As measured, Cu (Fm-3m) has a volume of 11.81 Å³/atom (diffraction). At the PET-MAD-S 1.6 (machine-learned potential) level, hcp copper shows an atomic volume of 11 Å^3/atom.
Experiment gives unstrained HgIn (R-3m) a volume of 24.12 Å³/atom (diffraction). At the PBEsol level, HgIn (R-3m, #166) (+2.4% biaxial strain in the (0001) plane) shows an atomic volume of 25 Å^3/atom.
In the lab, Sr2MnWO6 (P21/c) shows a volume of 12.92 Å³/atom (diffraction). At the PET-OMat-S (machine-learned potential) level, cubic double perovskite Sr2MnWO6 (Fm-3m) shows an atomic volume of 14 Å^3/atom.
As measured, unstrained NaNO3 (R-3c) has a volume of 12.50 Å³/atom (diffraction). At the PBE level, nitratine (NaNO3) (R-3c) (-3% biaxial strain in the (0001) plane) shows an atomic volume of 13 Å^3/atom.
According to PBEsol, LiOsO<sub>3</sub> (lithium osmate) (R-3c, #167) (-0.75% biaxial strain in the (0001) plane) has an atomic volume of 10 Å^3/atom.
According to LDA, GeSb2Te4 (I-4m2) (at 1.5 GPa) has an atomic volume of 29 Å^3/atom.
According to AM05, KCdSb (P4/nmm, #129) has an atomic volume of 32 Å^3/atom.
According to EAM (force field), B2 cobalt monoaluminide (Pm-3m, #221) (at 20 GPa) has an atomic volume of 12 Å^3/atom.
According to WC, MoSi<sub>2</sub>C<sub>3</sub> (P3m1, #156) has an atomic volume of 11 Å^3/atom.
At the PBEsol level, GaAlSb2 (P-4m2) shows an atomic volume of 30 Å^3/atom.
When Li3VO4 (Pmn21) is measured, the volume is 10.65 Å³/atom (diffraction). At the PBEsol level, gamma-trilithium vanadate shows an atomic volume of 11 Å^3/atom.
Measurements on FeSe (P4/nmm) find a volume of 19.66 Å³/atom (295 K, diffraction). At the LDA level, FeSe (iron monoselenide) (P4/nmm, #129) (remark: doubtful) shows an atomic volume of 17 Å^3/atom.
In the lab, GeS (Pnma) shows a volume of 20.48 Å³/atom (diffraction). According to LDA, orthorhombic GeS (Pnma) has an atomic volume of 19 Å^3/atom.
At the PBE level, ordered Si<sub>0.5</sub>Ge<sub>0.5</sub> (Imm2, #44) (-1% biaxial strain in the (001) plane) shows an atomic volume of 22 Å^3/atom.
In experiments on unstrained AlAs (F-43m), the volume is 22.67 Å³/atom (diffraction). At the GFN1-xTB (tight binding) level, wurtzite aluminium arsenide (+1.2% biaxial strain in the (10-10) plane) shows an atomic volume of 22 Å^3/atom.
According to r²SCAN, B27 titanium monosilicide (+1.5% uniaxial strain along [010]) has an atomic volume of 15 Å^3/atom.
At the PBE+D3(BJ) level, ordered W<sub>0.5</sub>Mo<sub>0.5</sub>S<sub>1.75</sub>Se<sub>0.25</sub> (P3m1, #156) (+2% biaxial strain in the (0001) plane) shows an atomic volume of 18 Å^3/atom.
According to r²SCAN, TaNb<sub>6</sub>N<sub>7</sub> (R-3, #148) (at 9 GPa) has an atomic volume of 10 Å^3/atom.
According to SevenNet-0 (machine-learned potential), TiPtSi (F-43m) (-2.4% biaxial strain in the (001) plane) has an atomic volume of 17 Å^3/atom.
Experiment gives Sb2Te3 (R-3m) a volume of 31.24 Å³/atom (diffraction). At the PET-MAD-S 1.6+D3(BJ) (machine-learned potential) level, Sb2Te3 (R-3m) shows an atomic volume of 33 Å^3/atom.
At the MACE-MPA-0 (machine-learned potential) level, Cd<sub>2</sub>OS (P3m1, #156) shows an atomic volume of 21 Å^3/atom.
Measurements on unstrained BN (F-43m) find a volume of 5.91 Å³/atom (diffraction). At the GFN1-xTB (tight binding) level, BN (boron nitride) (Fmm2, #42) (-1.2% uniaxial strain along [100]) shows an atomic volume of 9 Å^3/atom.
According to SevenNet-l3i5+D3(BJ) (machine-learned potential), LaBiAl<sub>2</sub>O<sub>6</sub> (I-42m, #121) has an atomic volume of 11 Å^3/atom.
According to MACE-MPA-0 (machine-learned potential), ordered Hg<sub>0.5</sub>Zn<sub>0.5</sub>S (P-6m2, #187) has an atomic volume of 23 Å^3/atom.